Simulation summary

When TiVO4 [Cmmm] (-3% uniaxial strain along [010], other dimensions held) is calculated with RPBE, the DOS near EF (about ±0.2 eV) is 0.543 states/eV per atom, the spin polarisation of the electronic states near the Fermi level is 99.93 % and the highest spin moment of any atom is 0.950 Bohr magnetons.
When ZnNiCo4S8 [F-43m] is calculated with PET-OMat-S (machine-learned potential), the shear modulus (VRH average) is 37.24 GPa, the E_Hill is 100.2 GPa, the stiffness matrix element C11 is 158.4 GPa, the stiffness matrix element C12 is 82.52 GPa and the stiffness matrix element C44 is 36.79 GPa.
When Hg2SSe [R3m] (on the lattice of Cd2SSe) is calculated with PET-OMat-S (machine-learned potential), the lowest optical-branch frequency at the BZ center (negative for an imaginary mode) is 23.53 cm-1.
When InAlPSb [Pmm2] (+4.5% shear strain between [010] and [100]) is calculated with GGA-PBE, the lowest optical-branch frequency at the BZ center (negative for an imaginary mode) is 65.03 cm-1.
When TlCl [F-43m] is calculated with GGA-PBE, the a-axis lattice constant is 7.198 angstrom, the density ρ is 4.272 g cm⁻³ and the average distance from each atom to its closest neighbor is 3.117 angstrom. In experiments on TlCl (cubic, Pm-3m), the density is 7 g/cm³ (293 K).
We ran GGA-PBEsol on InVSe4 [P2_1/c] (spins ferromagnetic) and found that its net magnetic moment μ is 0.25 μ_B/atom.
We ran rev-vdW-DF2 on GeScSbTe4 [R3m] (+0.8% biaxial strain in the (0001) plane) (remark: doubtful) and found that its DOS near EF (about ±0.2 eV) is 0.065 states/eV per atom.
When K3TeF [Pm-3m] (-2.4% biaxial strain in the (001) plane) is calculated with GGA-PBEsol, the harmonic mean of the directional hole effective masses is 0.619 mₑ, the E_strain is 6.223 meV/atom and the half-trace of the in-plane stress tensor (compression negative) is -1.434 GPa.
We ran GFN1-xTB (tight binding) on MoWS4 [P-3m1] (remark: doubtful: it relaxed to a cell whose proportions differ from the given one's by over 8%) and found that its computed bandgap is 0.71 eV. Experiment gives MoWS4 (alloy, P63/mmc) a band gap of 1.4 eV (photoluminescence at ambient conditions).
When a free-standing 2D crystal of SnCdSe2 is calculated with HSE06@PBE, the computed bandgap is 2.09 eV.
When EuMoB3 [P2_1/m] is calculated with PBE+U, the net magnetic moment μ is 1.43 μ_B/atom.
We ran GGA-PBEsol on RhCo3 [P-6m2] (at 20 GPa) and found that its net magnetic moment μ is 0.00 μ_B/atom.
We ran RPBE on Ni2CuSn [P-6m2] and found that its DOS near EF (about ±0.2 eV) is 0.588 states/eV per atom.
We ran PBE+D3(BJ) on InGa5Al2Se8 [P3m1] (+1.5% biaxial strain in the (0001) plane) and found that its electron effective mass is 0.11 mₑ.
When Ga7AlP8 [P-4m2] is calculated with PBE+D3 (remark: doubtful: it includes the strain energy of another functional's geometry), the formation enthalpy is -0.51 eV per atom.
We ran rev-vdW-DF2 on CuAlSiO4 [I2_12_12_1] (at 3 GPa) (remark: doubtful) and found that its harmonic mean of the directional hole effective masses is 5.140 mₑ.
When Ga4AsSb3 [R3m] (+1.5% biaxial strain in the (0001) plane) is calculated with GGA-PBEsol, the volume per atom is 27.7 A^3/atom.
When Ba2AgSb [Fm-3m] (+1.5% biaxial strain in the (001) plane) is calculated with optB88-vdW, the volume per atom is 37.8 A^3/atom.
When K2NbBiO6 [Fm-3m] is calculated with GGA-PBEsol (remark: doubtful), the harmonic mean of the directional hole effective masses is 1.408 mₑ.
When La2TiVS6 [Fm-3m] is calculated with GGA-PBEsol, the DOS near EF (about ±0.2 eV) is 0.456 states/eV per atom, the spin polarisation of the electronic states near the Fermi level is 22.20 % and the highest spin moment of any atom is 1.201 Bohr magnetons.
We ran GGA-PBE on GaBP2 [R3m] (+1.6% biaxial strain in the (0001) plane, other dimensions held) and found that its average distance from each atom to its closest neighbor is 2.099 angstrom, its minimum first-shell distance around Ga is 2.288 angstrom and its distance from Ga to its farthest first-shell neighbor is 2.373 angstrom.
When Pb4SSeTe2 [Pmm2] is calculated with HSE06 hybrid DFT, the computed bandgap is 0.87 eV.
We ran PBE+SOC on HfN [Fm-3m] (on the lattice of NbN) and found that its DOS near EF (about ±0.2 eV) is 0.274 states/eV per atom and its average electron speed at the Fermi level is 11.53 10⁵ m/s.
We ran MACE-MPA-0 (machine-learned potential) on FePdNi2 [R3m] (-1% uniaxial strain along [0001]) and found that its volume per atom is 12.5 A^3/atom.
We ran MACE-MPA-0 (machine-learned potential) on CaOsS3 [Pm-3m] (remark: without LO-TO splitting) and found that its highest phonon wavenumber at q = 0 (without LO–TO splitting) is 286 cm-1.
We ran DFT-LDA on AlBN2 [P3m1] (at 8 GPa) and found that its computed Eg^dir is 1.300 eV.
We ran RPBE on HfTiO4 [I-4m2] (+0.5% biaxial strain in the (110) plane) (remark: doubtful) and found that its electron effective mass is 0.85 mₑ.
We ran MACE-MPA-0 (machine-learned potential) on CoMn [P-6m2] and found that its volume per atom is 10.5 A^3/atom.
We ran SevenNet-l3i5+D3(BJ) (machine-learned potential) on NaLaTi2O6 [I-42m] (-1.2% biaxial strain in the (100) plane) and found that its volume per atom is 11.4 A^3/atom.
When K3CrO3 [I-43m] is calculated with PBE+U, the formation enthalpy is -1.73 eV per atom.
We ran PW91 on rutile-type RuO2 (+1% uniaxial strain along [001], other dimensions held) and found that its DOS near EF (about ±0.2 eV) is 0.582 states/eV per atom, its E_strain is 1.561 meV/atom and its tension-positive uniaxial stress is 5.212 GPa.
We ran GGA-PBEsol on HfTi3 [Imm2] (-2.4% uniaxial strain along [100]) and found that its volume per atom is 17.8 A^3/atom.